Calculated properties

Crystal, Space group, System, Functional, Remark, Result, lab value
α-lithium gallate, #166, -, HSE06@PBE, -, computed min. direct gap 5.576 eV, LiGaO2 (Pna21): band gap = 5.2 eV
ordered NaBr0.75Cl0.25, #221, at 0.5 GPa, PET-OMAD-S+D3(BJ) (machine-learned potential), -, volume per atom 23 Å3/atom, -
Cr4Fe2C, #227, -, PBE, -, volume per atom 11 Å3/atom, -
ordered Cd0.5Hg0.5S, #156, -1% uniaxial strain along [11-20], LDA, -, volume per atom 24 Å3/atom, -
Ba2BiTaO6, I4/m, +2.4% uniaxial strain along [001], HSE06@PBE, -, computed band-gap energy 3.8 eV, "Ba2BiTaO6 (R-3): band gap = 3.2 eV (film, 40 nm, optical absorption)"
LuGa2AlSe6, #146, -, revPBE+D3(BJ), doubtful: the gap is so narrow that the bands may be inverted, electron effective mass m* 0.05 m_0, -
ordered Mg0.5Zn0.5O, #115, "+2.4% biaxial strain in the (100) plane, other dimensions held", PET-MAD-S 1.6+D3(BJ) (machine-learned potential), -, lowest zone-center optical phonon frequency (negative if imaginary) 187.2 cm-1, -
CsPt2Se3, #166, -, PBEsol, -, computed min. direct gap 1.003 eV, -
FeRu, #221, -, MS2, -, net spin moment 1.3 Bohr magnetons per atom, -
BaMgC2O6, #167, -, PBE, -, E − E(R-3m) -5.56 meV per atom, -
body-centered cubic cobalt, -, -, PBEsol, -, electronic DOS in a window of about ±0.2 eV centered on the Fermi energy 1.490 states/eV per atom; mean Fermi velocity ⟨v_F⟩ 3.201 10⁵ m/s; spin polarisation near the Fermi level -80.16 %; largest on-site spin moment 1.783 μB, "Co (Im-3m): ordered moment = 1.7 μB (film, for Co)"
calcite-type sodium nitrate, -, -, PBEsol, -, elastic tensor component C33 31.74 GPa; elastic tensor component C44 14.73 GPa, "C33 = 37.4 GPa (soda niter, single crystal, 298 K), C44 = 11.3 GPa (nitratine, single crystal, 298 K)"
ScIn2N3, #156, -, WC, -, computed min. direct gap 0.703 eV, -
Ag4PdNiSn2, #115, -, TPSS, doubtful, density of states at the Fermi level 0.425 states/eV per atom, -
Fe2CoPd, #123, +3% shear strain between [100] and [001], SevenNet-0 (machine-learned potential), -, E_strained − E_unstrained 3.045 meV per atom; shearing stress (τ) 2.619 GPa, -
ordered Al0.75In0.25N, #65, -, LDA, -, density ρ 5.703 g/cm^3; mean NN distance 2.048 angstrom; a-axis length 5.933 angstrom; b 8.372 angstrom; c-axis lattice parameter 2.952 angstrom; mean Al-site bond distance (CN = 6) 2.064 angstrom, -
ordered InSe0.5S0.5, -, "isolated sheet, +0.5% biaxial strain in its plane", r2SCAN, doubtful, ionization potential 6.3 eV, -
Li3BiS3, #161, at 20 GPa, PBEsol, -, (V − V_0)/V_0 -27.77 %, -
ordered Cs0.5Rb0.5SnBr3, #123, +2% biaxial strain in the (100) plane, r2SCAN, -, computed band-gap energy 0.8 eV, -
nickel phosphorus triselenide, #146, +1.5% biaxial strain in the (0001) plane, rev-vdW-DF2, -, computed min. direct gap 0.253 eV, unstrained NiPSe3 (C2/m): optical gap = 1.2 eV
AuCuSn2, P-3m1, -, PBEsol, -, volume per atom 20 Å3/atom, -
hcp Mg, P63/mmc, +2% biaxial strain in the (0001) plane, r2SCAN, -, electronic DOS in a window of about ±0.2 eV centered on the Fermi energy 0.377 states/eV per atom; mean Fermi velocity ⟨v_F⟩ 10.23 10⁵ m/s; E_strained − E_unstrained 5.091 meV per atom; mean in-plane stress σ_∥ (positive = tensile) 1.821 GPa, -
CrMoN2, #164, -, PBE, doubtful, E_form -0.4 eV/atom, -
ordered Mg0.5Cd0.5S0.5Se0.5, #160, -, LDA, -, volume per atom 20 Å3/atom, -